| formula | symmetry | lab value | functional | atomic volume [Å³ per atom] |
|---|---|---|---|---|
| CrWN2 | Imm2 | - | PET-OMat-S (machine-learned potential) | 9.4 |
| monoclinic In4Al2N5P | Cm | - | DFT-PBEsol | 15.0 |
| orthorhombic germanium monosulfide | Pnma | volume = 20.54 Å³/atom (diffraction) | rVV10 | 22.2 |
| Cd3MgS3Se | P3m1 | - | DFT-PBE | 26.3 |